Computed values

w-indium mononitride
functional: DFT-r2SCAN
V/N: 15.6 A^3/atom
experimental value: volume = 15.39 Å³/atom (diffraction)

MgGa2S4 [P-3m1]
functional: r2SCAN+rVV10
V/N: 20.6 A^3/atom
experimental value: MgGa2S4 (C2/c): volume = 20.81 Å³/atom (diffraction)

Pb4Zr3TiO12 [Pm]
functional: r2SCANh
V/N: 14.1 A^3/atom

SrBiSb [Cmcm, No. 63]
functional: r2SCAN+rVV10
V/N: 32.2 A^3/atom

Pd₈Ge [I4/mmm, No. 139]
functional: r2SCAN+rVV10
V/N: 14.6 A^3/atom

Sc4AsS3 [Cmmm]
functional: DFT-r2SCAN
V/N: 18.4 A^3/atom

Ni₄AlSi₃ [R3, No. 146]
functional: DFT-r2SCAN
V/N: 11.2 A^3/atom

P₂Se₃ (diphosphorus triselenide) [P2₁/c, No. 14]
functional: HSE06+D3
V/N: 23.0 A^3/atom

Sc₄ZrN₄ [I4/m, No. 87]
functional: DFT-r2SCAN
V/N: 12.9 A^3/atom

Co₅Al₃ [P4/mmm, No. 123]
functional: DFT-r2SCAN
V/N: 11.3 A^3/atom

KGaSb4 [Pnma]
functional: DFT-HSE06
V/N: 33.4 A^3/atom

Sr2GaTaO6 [I4/m]
functional: DFT-r2SCAN
V/N: 12.3 A^3/atom
experimental value: volume = 12.27 Å³/atom (298 K, diffraction)